Computed values

1. Sc2HfIn [P4/mmm, tetragonal]: GGA-PBEsol volume 22.0 Å³/atom
2. NiAu6Al [P4/mmm, tetragonal]: MACE-MPA-0 (machine-learned potential) energy of formation -0.05 eV/atom
3. Fe3Ge [Pm-3m], -1% uniaxial strain along [001]: LDA volume 11.1 Å³/atom; vs measured: unstrained Fe3Ge (P63/mmc): volume = 12.21 Å³/atom (diffraction)
4. CuMnO2 [P-1, triclinic]: HSE computed band gap 2.09 eV
5. Al2GeS [I-42d, tetragonal], at 4 gigapascals: GGA-PBEsol hole mass (harmonic mean over directions) 0.522 m_e, median energy of the optical transitions 3.714 eV
6. Fe3Co2Zn3 [R3m, rhombohedral], at 3 gigapascals: optPBE-vdW density of states within about 0.2 eV of the Fermi level 0.842 states/eV per atom, spin polarisation near the Fermi level -58.57 %, largest spin moment on one atom 2.419 μB
7. SrCrF6 [R-3m, rhombohedral]: MACE-MPA-0 (machine-learned potential) volume 13.7 Å³/atom; vs measured: volume = 12.52 Å³/atom (diffraction)
8. ScAuGa [P-6m2, hexagonal]: r²SCAN (remark: doubtful: two programs disagree under PBEsol) refractive index at 193 nm 1.397